Formula  Space group  Case  experiment  Method  Remark  Result
CaZn3O4  P3m1  -  -  rigid-ion Morse (force field)  -  cell volume per atom 13.2 Å3/atom
AuO2  Fmmm  biaxially strained by -3% in the (001) plane  -  LAK  -  electronic DOS in a window of about ±0.2 eV centered on the Fermi energy 0.761 states/eV per atom; average electron speed at the Fermi level 2.485 10⁵ m/s
LiZn  Cmmm  -  -  PBEsol  -  electronic DOS in a window of about ±0.4 eV centered on the Fermi energy 0.316 states/eV per atom; total-energy difference E − E(ordered Fd-3m) 70.47 meV/atom
TiGeSi2N4O2  P1  -  -  HSE06  -  calculated minimum vertical band gap 4.154 eV
L12 TiCo3  Pm-3m  -  -  PBE  -  electronic DOS in a window of about ±0.2 eV centered on the Fermi energy 1.130 states/eV per atom; average electron speed at the Fermi level 2.449 10⁵ m/s; largest on-site spin moment 1.067 μB
PtS2  -  2D slab  -  HSE06  -  electron affinity 4.43 eV
CaF2  Fm-3m  -  highest zone-centre phonon 320 cm⁻¹ (fluorite, Raman spectroscopy)  WC  without LO-TO splitting  ω_max(Γ) 332 1/cm
Ti4CN3  P4/mmm  -1% uniaxial strain along [001]  -  PBE  -  ⟨ε⊥⟩ 0.199 %
Li2MnF5  C2/c  [010] axis strained uniaxially by +2%  -  PBEsol  not the ground state  magnetization M 0.50 μ_B/atom
matlockite-type SrFCl  -  -  C11 93.8 GPa (ultrasonic and Brillouin scattering), C12 29.6 GPa (ultrasonic and Brillouin scattering), C33 76.8 GPa (ultrasonic and Brillouin scattering)  PET-OMat-S (machine-learned potential)  -  GH 23.07 GPa; Young's modulus (Voigt–Reuss–Hill average) 59.52 GPa; elastic constant C11 83.28 GPa; elastic constant C12 26.78 GPa; elastic constant C13 35.13 GPa; elastic constant C33 65.04 GPa
MoSSe  P-6m2  [11-20] axis strained uniaxially by -1.5%  -  GFN1-xTB (tight binding)  -  ΔE vs. the undeformed cell 1.765 meV/atom; uniaxial normal stress (compression negative) -2.017 GPa
Al2SeS  P3m1  +1.5% biaxial strain in the (0001) plane  -  PBE+D3(BJ)  -  calculated electronic band gap 1.11 eV
Lu3Sc5S  P-62m  -  -  r2SCAN+SOC  doubtful: it includes the strain energy of another functional's geometry  ΔHf -0.45 eV atom⁻¹
SnSi4CGe4  Cm  -  -  r2SCAN  -  electronic DOS in a window of about ±0.2 eV centered on the Fermi energy 0.071 states/eV per atom
ScTiN2  P4/mmm  -  -  PET-OMat-S (machine-learned potential)  -  cell volume per atom 10.5 Å3/atom
MgCd2ZnO4  P3m1  -  -  MACE-MPA-0 (machine-learned potential)  -  ΔHf -1.62 eV atom⁻¹